When NiAs-type SnCu is calculated with DFT-HSE06, the D(E) averaged from about 0.4 eV below to about 0.4 eV above EF is 0.249 states/eV per atom.
We ran DFT (LDA) on a (100) film of YIr2P2 (about 8 Å thick (on the ordered crystal's own axes), with Pt for the outermost Ir) and found that its D(E) averaged from about 0.2 eV below to about 0.2 eV above EF is 0.602 states/eV per atom.
When the TlSe-type InGaSe2(100) surface [No. 140] (12.1-Å-thick slab) is calculated with DFT-HSE06, the calculated VBM–CBM gap is 0.00 eV.
When a (001) film of NiSi (about 8 Å thick, with Ti for the outermost Ni) is calculated with DFT-PBEsol, the calculated VBM–CBM gap is 0.00 eV.
When a (10-10) film of Zr6PdSe2 (about 13 Å thick (on the ordered crystal's own axes), with Ti for the outermost Zr) is calculated with HISS (remark: doubtful: this k-mesh is coarse for a metal), the vacuum work function is 3.20 eV.
When Zn substituting for Ga (site 4 of 5) in InGa5As3Sb3 [P1] (1 in 20) is calculated with DFT-r2SCAN (remark: doubtful), the energy of substitution is 0.46 eV.
When the (010) surface of CaYIr2Ga [Imm2] (8.6 Å film) is calculated with DFT-r2SCAN, the vacuum work function is 3.47 eV.
When phosphorus substituting for selenium (next to 2 Hf and 1 V) in monoclinic Hf2ZrV2Se10 [No. 12] (P doping level: 5%) is calculated with r²SCAN+D3(BJ), the largest local magnetic moment (spin contribution) is 1.482 Bohr magnetons.
We ran DFT-r2SCAN on hexagonal Ca3ZnAl3Ge2 [No. 189] and found that its D(E) averaged from about 0.2 eV below to about 0.2 eV above EF is 0.307 states/eV per atom.
We ran optB88-vdW on Cu3Au-type Ag3Au and found that its D(E) averaged from about 0.4 eV below to about 0.4 eV above EF is 0.258 states/eV per atom.
When BeGeN2 [I-42d] is calculated with DFT (LDA), the calculated minimum direct energy gap is 3.240 eV. As measured, BeGeN2 (Pmc21) has a band gap of 4.9 eV (powder, diffuse reflectance).
When the tetragonal HfCrN(100) surface [No. 129] (9.3-Å-thick slab) is calculated with MS1 (remark: doubtful), the vacuum work function is 3.71 eV.
We ran DFT-PBEsol on orthorhombic ScHf2NiCu2Al3 [No. 38] and found that its minimum optical phonon frequency ω_min at the Γ point (imaginary modes negative) is 106.3 cm⁻¹.
We ran vdW-DF3-opt2 on a neutral missing gallium atom in trigonal Sc3Rh2PdGa3 [No. 157] (27-site supercell, all Δμ = 0 relative to the elemental phases) (remark: doubtful: it includes the strain energy of another functional's geometry) and found that its energy of formation is 2.05 eV.
When a neutral missing rhodium atom in rhombohedral NiRhF6 [No. 148] (32-atom supercell) is calculated with OFR2, the net magnetic moment of the simulation cell (spin only) is 9 Bohr magnetons and the largest local magnetic moment (spin contribution) is 1.746 Bohr magnetons.
We ran r²SCAN+D3(BJ) on chlorine substituting for selenium (site 2 of 2) in monoclinic Se2S [No. 4] (1/24 substitution) and found that its calculated width of the largest electronic gap close to EF is 1.270 eV and its calculated E_LUMO − E_HOMO is 0.354 eV.
We ran DFT-PBEsol on monoclinic Ba3Ga2 [No. 15] and found that its minimum optical phonon frequency ω_min at the Γ point (imaginary modes negative) is 42.68 cm⁻¹.
We ran DFT-HSE06 on zirconium substituting for lanthanum (15-fold site) in orthorhombic La3AlO [No. 63] (1/18 substitution) and found that its D(E) averaged from about 0.4 eV below to about 0.4 eV above EF is 0.622 states/eV per atom.
When monoclinic Ta2NbCN2 [No. 8] is calculated with DFT-r2SCAN, the unit cell dimension a is 7.711 Å, the lattice parameter b is 2.981 Å and the unit-cell parameter c is 11.79 Å.
When a neutral missing carbon atom in trigonal Ti3CAsN [No. 164] (48-atom supercell) is calculated with DFT-HSE06, the D(E) averaged from about 0.4 eV below to about 0.4 eV above EF is 0.313 states/eV per atom.
When the monoclinic Ag8In3(110) surface [No. 12] (11.2-Å-thick slab) is calculated with DFT-r2SCAN, the D(E) averaged from about 0.2 eV below to about 0.2 eV above EF is 0.291 states/eV per atom.
When orthorhombic HfPd2Cu [No. 59] is calculated with PET-OMAD-S (machine-learned potential), the G_Hill is 57.76 GPa, the aggregate Young's modulus Y (VRH) is 155.8 GPa, the νH is 0.349, the polycrystalline P-wave velocity is 4.452 km s⁻¹, the polycrystalline shear wave velocity is 2.144 km s⁻¹ and the elastic-constant Debye temperature TD is 290.8 K.
We ran DFT (LDA) on Fe2PtB2 [P4/mbm] and found that its magnetic moment per atom is 0.76 μ_B/atom.
We ran DFT-r2SCAN on bismuth substituting for antimony in tetragonal Ga4SnSb2Se [No. 121] (1/10 substitution) and found that its calculated E_LUMO − E_HOMO is 0.181 eV.
When indium substituting for cadmium (site 2 of 5) in monoclinic Cd5ZnS5Te [No. 8] (In doping level: 6.67%) is calculated with DFT-HSE06, the calculated width of the largest electronic gap close to EF is 1.185 eV and the calculated E_LUMO − E_HOMO is 0.000 eV.
When GaAl2P2Sb [Cm] is calculated with DFT-PBEsol, the polycrystalline shear wave velocity is 3.293 km s⁻¹ and the elastic-constant Debye temperature TD is 384.1 K.
When a two-dimensional crystal of trigonal CuI [No. 164] (2 layers thick) is calculated with HSE06+D3, the mean NN distance is 2.627 Å, the z_max − z_min of the atomic positions is 11.08 Å and the average interlayer spacing is 7.326 Å.
We ran DFT-PBEsol on a neutral missing germanium atom (next to 2 Ge, 1 Si and 1 Sn) in monoclinic Sn4Ge3Si9 [No. 6] (32-site supercell, all Δμ = 0 relative to the elemental phases) (remark: doubtful) and found that its energy of formation is 1.44 eV.
We ran rMGGAC on NbVIr6 [P-6m2] and found that its D(E) averaged from about 0.4 eV below to about 0.4 eV above EF is 0.436 states/eV per atom.
We ran EAM (force field) on the (110) surface of W4Mo5 [I4/mmm] (6.7 Å film) and found that its surface energy is 2.29 J m-2.
When Ti4CoBi2 [C2/c] is calculated with DFT-PBEsol (remark: doubtful: it relaxed to a cell whose proportions differ from the given one's by over 8%), the D(E) averaged from about 0.4 eV below to about 0.4 eV above EF is 0.977 states/eV per atom.
When a neutral krypton interstitial defect in trigonal RbMgIrCl6 [No. 149] (27-atom supercell) is calculated with B1WC, the calculated width of the largest electronic gap close to EF is 3.611 eV and the calculated E_LUMO − E_HOMO is 3.611 eV.